In2AlAsSb2 [Imm2] (-3% biaxial strain in the (001) plane) was studied in SevenNet-0 (machine-learned potential) (remark: without LO-TO splitting), where its highest-frequency Γ mode without LO–TO splitting equals 307 cm⁻¹.
α-bismuth (-1.5% biaxial strain in the (0001) plane, other dimensions held) was studied in r²SCAN (remark: without LO-TO splitting), where its highest-frequency Γ mode without LO–TO splitting equals 116 cm⁻¹. In the lab, unstrained Bi (rhombohedral, R-3m) shows a highest zone-centre phonon of 90 cm⁻¹ (single crystal, 300 K, Raman scattering).
tetragonal intermetallic Cr2Tl [I4/mmm, #139] (+1% uniaxial strain along [001]) was studied in GGA-PBE (remark: without LO-TO splitting), where its highest-frequency Γ mode without LO–TO splitting equals 327 cm⁻¹.
Within SevenNet-0 (machine-learned potential), IrPd3GeSi3 [Pm] (remark: without LO-TO splitting) is found to have a highest-frequency Γ mode without LO–TO splitting of 329 cm⁻¹.
cubic cesium silver aluminum chloride (Cs2AgAlCl6) [Fm-3m, #225] was studied in r²SCAN (remark: without LO-TO splitting), where its highest-frequency Γ mode without LO–TO splitting equals 308 cm⁻¹.
Within PET-OMAD-S (machine-learned potential), HgZnSe2 [P3m1] (on the lattice of HgZnS2) (remark: without LO-TO splitting) is found to have a highest-frequency Γ mode without LO–TO splitting of 266 cm⁻¹.
Within PET-OMAD-S (machine-learned potential), orthorhombic scandium tantalum magnesium arsenide (ScTaMgAs) [Pmmn, #59] (remark: without LO-TO splitting) is found to have a highest-frequency Γ mode without LO–TO splitting of 286 cm⁻¹.
KBiZr2O6 [I-42m] was studied in MACE-MPA-0 (machine-learned potential) (remark: without LO-TO splitting), where its highest-frequency Γ mode without LO–TO splitting equals 734 cm⁻¹.
CuPt-ordered In2PAs (+1% uniaxial strain along [0001], other dimensions held) was studied in PBE+D3(BJ) (remark: without LO-TO splitting), where its highest-frequency Γ mode without LO–TO splitting equals 298 cm⁻¹.
rhombohedral InAlPSb [R3m, #160] (-2% biaxial strain in the (0001) plane) was studied in r²SCAN (remark: without LO-TO splitting), where its highest-frequency Γ mode without LO–TO splitting equals 421 cm⁻¹.
Within MACE-MPA-0 (machine-learned potential), orthorhombic titanium tungsten oxide (TiWO5) [Pmn21, #31] (remark: without LO-TO splitting) is found to have a highest-frequency Γ mode without LO–TO splitting of 880 cm⁻¹.
Within PET-OMAD-S (machine-learned potential), Cd2SSe [P3m1] (remark: without LO-TO splitting) is found to have a highest-frequency Γ mode without LO–TO splitting of 260 cm⁻¹.
Within PET-OMAD-S (machine-learned potential), orthorhombic Ge5Si [Imm2, #44] (+0.75% biaxial strain in the (001) plane) (remark: without LO-TO splitting) is found to have a highest-frequency Γ mode without LO–TO splitting of 374 cm⁻¹.
monoclinic Sn2Ge3Si3 [Pm, #6] was studied in GGA-PBE (remark: without LO-TO splitting), where its highest-frequency Γ mode without LO–TO splitting equals 394 cm⁻¹.
WS2 [P63/mmc] (+3.6% biaxial strain in the (0001) plane, other dimensions held) was studied in PBE+D3(BJ) (remark: without LO-TO splitting), where its highest-frequency Γ mode without LO–TO splitting equals 420 cm⁻¹. Experimentally, unstrained WS2 (P63/mmc) has a highest zone-centre phonon of 438.3 cm⁻¹ (powder, 300 K, infrared reflectance).
Within PET-OMAD-S (machine-learned potential), Ir6GeSi2 [P-6] (remark: without LO-TO splitting) is found to have a highest-frequency Γ mode without LO–TO splitting of 414 cm⁻¹.
orthorhombic intermetallic TaRuIrCo [Pmmm, #47] was studied in GGA-PBE (remark: without LO-TO splitting), where its highest-frequency Γ mode without LO–TO splitting equals 205 cm⁻¹.
Within DFT-LDA, hexagonal Zr2N2S [P63/mmc, #194] (+1.5% shear strain between [1-100] and [11-20]) (remark: without LO-TO splitting) is found to have a highest-frequency Γ mode without LO–TO splitting of 642 cm⁻¹.
Within PET-MAD-S 1.6 (machine-learned potential), In4Al4P4Sb3As [R3m] (-1% biaxial strain in the (0001) plane) (remark: without LO-TO splitting) is found to have a highest-frequency Γ mode without LO–TO splitting of 418 cm⁻¹.
rock salt lanthanum arsenide was studied in GGA-PBEsol (remark: without LO-TO splitting), where its highest-frequency Γ mode without LO–TO splitting equals 130 cm⁻¹.
D022 niobium trialuminide [I4/mmm, #139] was studied in PET-MAD-S 1.6 (machine-learned potential) (remark: without LO-TO splitting), where its highest-frequency Γ mode without LO–TO splitting equals 348 cm⁻¹.
Ca4Te3Se [Pm-3m] was studied in MACE-MPA-0 (machine-learned potential) (remark: without LO-TO splitting), where its highest-frequency Γ mode without LO–TO splitting equals 166 cm⁻¹.
Within PET-OMat-S (machine-learned potential), trigonal hafnium zirconium niobium nitride (HfZrNbN3) [P3m1, #156] (remark: without LO-TO splitting) is found to have a highest-frequency Γ mode without LO–TO splitting of 520 cm⁻¹.
tetragonal AlBN2 [P-4m2, #115] (+2% biaxial strain in the (100) plane, other dimensions held) was studied in GGA-PBE (remark: without LO-TO splitting), where its highest-frequency Γ mode without LO–TO splitting equals 895 cm⁻¹.
Zr6NbN7 [R-3m] was studied in MACE-MPA-0 (machine-learned potential) (remark: without LO-TO splitting), where its highest-frequency Γ mode without LO–TO splitting equals 478 cm⁻¹.
orthorhombic intermetallic Ag3CuNi2Sn2 [Amm2, #38] was studied in PET-OMat-S (machine-learned potential) (remark: without LO-TO splitting), where its highest-frequency Γ mode without LO–TO splitting equals 192 cm⁻¹.
cubic lithium copper antimonide (Li2CuSb) [F-43m, #216] was studied in GGA-PBEsol (remark: without LO-TO splitting), where its highest-frequency Γ mode without LO–TO splitting equals 367 cm⁻¹.
ScGa2AlN4 [P-42m] was studied in MACE-MPA-0+D3(BJ) (machine-learned potential) (remark: without LO-TO splitting), where its highest-frequency Γ mode without LO–TO splitting equals 696 cm⁻¹.
Within GGA-PBE, rhombohedral Sn4Ge3Si3 [R3m, #160] (remark: without LO-TO splitting) is found to have a highest-frequency Γ mode without LO–TO splitting of 433 cm⁻¹.
trigonal zinc mercury sulfide (Zn5HgS6) [P3m1, #156] was studied in PET-OMat-S (machine-learned potential) (remark: without LO-TO splitting), where its highest-frequency Γ mode without LO–TO splitting equals 332 cm⁻¹.
orthorhombic InAlAsP [Pmm2, #25] was studied in MACE-MPA-0 (machine-learned potential) (remark: without LO-TO splitting), where its highest-frequency Γ mode without LO–TO splitting equals 382 cm⁻¹.
tetragonal tantalum vanadium nitride (Ta4VN5) [I4/m, #87] was studied in SevenNet-l3i5 (machine-learned potential) (remark: without LO-TO splitting), where its highest-frequency Γ mode without LO–TO splitting equals 592 cm⁻¹.